Calculations on monoclinic BrI$_{3}$Ta (space group C2, No. 5) with r²SCAN yield a high-frequency dielectric constant ε$_{∞}$ (r2SCAN) of 6.10.

With r²SCAN, we obtain for orthorhombic Cs$_{2}$NiO$_{4}$ (space group Pnma, No. 62) a high-frequency dielectric constant ε$_{∞}$ (r2SCAN) of 3.66.

With r²SCAN, we obtain for orthorhombic PtRb$_{2}$S$_{2}$ (space group Immm, No. 71) a high-frequency dielectric constant ε$_{∞}$ (r2SCAN) of 4.98.

With r²SCAN, we obtain for BN (space group R3m) a high-frequency dielectric constant ε$_{∞}$ (r2SCAN) of 4.47. As measured, BN (phase not stated) has an electronic permittivity of 4.5 (optical dielectric constant).

Calculations on BrCl$_{2}$CsSn perovskite (space group P4/mmm, No. 123) with r²SCAN yield a high-frequency dielectric constant ε$_{∞}$ (r2SCAN) of 5.83.

Calculations on TlInS2 (space group C2/c) with r²SCAN yield a high-frequency dielectric constant ε$_{∞}$ (r2SCAN) of 6.19. In the lab, TlInS2 (C2/c) shows an electronic permittivity of 6.55 (in the basal plane, 300 K, Wemple-DiDomenico fit to the visible and near-infrared index).

Calculations on monoclinic MgO$_{5}$Sn$_{2}$ (space group Cm, No. 8) with r²SCAN yield a high-frequency dielectric constant ε$_{∞}$ (r2SCAN) of 3.49.

Calculations on perovskite LaN$_{3}$W with r²SCAN yield a high-frequency dielectric constant ε$_{∞}$ (r2SCAN) of 11.50.

With r²SCAN, we obtain for Cs2Mg(CO3)2 (space group R-3m) a high-frequency dielectric constant ε$_{∞}$ (r2SCAN) of 2.68.

With r²SCAN, we obtain for orthorhombic CoPS (space group Pca2$_{1}$, No. 29) a high-frequency dielectric constant ε$_{∞}$ (r2SCAN) of 16.63.

Calculations on orthorhombic H$_{4}$N$_{2}$Sr$_{2}$ (space group Imm2, No. 44) with r²SCAN yield a high-frequency dielectric constant ε$_{∞}$ (r2SCAN) of 3.33.

Calculations on SrCuSF (space group P4/nmm) with r²SCAN yield a high-frequency dielectric constant ε$_{∞}$ (r2SCAN) of 4.91.

With r²SCAN, we obtain for rhombohedral F$_{6}$PbPt (space group R$\bar{3}$, No. 148) a high-frequency dielectric constant ε$_{∞}$ (r2SCAN) of 3.26.

Calculations on monoclinic Ca$_{2}$NbO$_{6}$Rh (space group P2$_{1}$/c, No. 14) with r²SCAN yield a high-frequency dielectric constant ε$_{∞}$ (r2SCAN) of 7.51.

With r²SCAN, we obtain for tetragonal Al$_{5}$Be$_{4}$In$_{3}$S$_{16}$ (space group P$\bar{4}$, No. 81) a high-frequency dielectric constant ε$_{∞}$ (r2SCAN) of 4.96.

With r²SCAN, we obtain for SrPbLuTaO6 (space group R3) a high-frequency dielectric constant ε$_{∞}$ (r2SCAN) of 4.93.

Calculations on rhombohedral GaInSe$_{3}$ (space group R3m, No. 160) with r²SCAN yield a high-frequency dielectric constant ε$_{∞}$ (r2SCAN) of 7.87.

Calculations on hexagonal Cu$_{2}$Na$_{2}$SSe (space group P$\bar{6}$m2, No. 187) with r²SCAN yield a high-frequency dielectric constant ε$_{∞}$ (r2SCAN) of 7.08.

With r²SCAN, we obtain for orthorhombic F$_{6}$PbZr (space group Cmme, No. 67) a high-frequency dielectric constant ε$_{∞}$ (r2SCAN) of 2.89.

Calculations on orthorhombic O$_{4}$PtZn$_{2}$ (space group Imma, No. 74) with r²SCAN yield a high-frequency dielectric constant ε$_{∞}$ (r2SCAN) of 5.31.

With r²SCAN, we obtain for tetragonal CdCsCuSe$_{2}$ (space group I$\bar{4}$m2, No. 119) a high-frequency dielectric constant ε$_{∞}$ (r2SCAN) of 5.63.

With r²SCAN, we obtain for MgP2 (space group P21/c) a high-frequency dielectric constant ε$_{∞}$ (r2SCAN) of 7.42.

With r²SCAN, we obtain for monoclinic B$_{2}$F$_{8}$Mg (space group C2/m, No. 12) a high-frequency dielectric constant ε$_{∞}$ (r2SCAN) of 1.82.

Calculations on SnP2Se6 (space group P-31c) with r²SCAN yield a high-frequency dielectric constant ε$_{∞}$ (r2SCAN) of 8.18.

With r²SCAN, we obtain for rhombohedral B$_{2}$F$_{7}$Na (space group R$\bar{3}$, No. 148) a high-frequency dielectric constant ε$_{∞}$ (r2SCAN) of 1.57.

With r²SCAN, we obtain for monoclinic GeNa$_{2}$P$_{2}$Se$_{6}$ (space group C2/m, No. 12) a high-frequency dielectric constant ε$_{∞}$ (r2SCAN) of 6.33.

Calculations on tetragonal F$_{5}$PbTl$_{3}$ (space group P4/nmm, No. 129) with r²SCAN yield a high-frequency dielectric constant ε$_{∞}$ (r2SCAN) of 4.17.

With r²SCAN, we obtain for hexagonal AcCl$_{6}$La (space group P$\bar{6}$, No. 174) a high-frequency dielectric constant ε$_{∞}$ (r2SCAN) of 3.42.

With r²SCAN, we obtain for defect chalcopyrite Al$_{2}$CdS$_{4}$ a high-frequency dielectric constant ε$_{∞}$ (r2SCAN) of 4.67.

With r²SCAN, we obtain for orthorhombic AuRbTe (space group Pmma, No. 51) a high-frequency dielectric constant ε$_{∞}$ (r2SCAN) of 4.79.

Calculations on LiBa2B5O10 (space group P21/m) with r²SCAN yield a high-frequency dielectric constant ε$_{∞}$ (r2SCAN) of 2.81.

With r²SCAN, we obtain for rhombohedral B$_{2}$CaO$_{6}$Sn (space group R$\bar{3}$c, No. 167) a high-frequency dielectric constant ε$_{∞}$ (r2SCAN) of 3.07.